First-principles data

r2SCANh run on KLaGeS4 in P21, neutral Ge vacancy, 28-atom cell finished: theoretical widest DOS gap near the Fermi level E_F = 2.484 eV, theoretical HOMO-LUMO energy gap ΔE_HL = 2.484 eV [measured: undoped KLaGeS4 (P21): band gap 3.34 eV]
GGA-PBEsol run on Ga2Ge2O7 in P21/c, (010) surface, 9.7 Å film finished: electron affinity χ = 5.87 eV
r2SCAN+rVV10 run on CsPbBr3 in #63, S_Br defect (4-fold site), site fraction 1/18 (remark: doubtful) finished: substitution energy E_sub = 2.53 eV
PET-OMat-S (machine-learned potential) run on BaRh2Zn2 in #139 (remark: without LO-TO splitting) finished: highest optical phonon frequency at Γ = 225 1/cm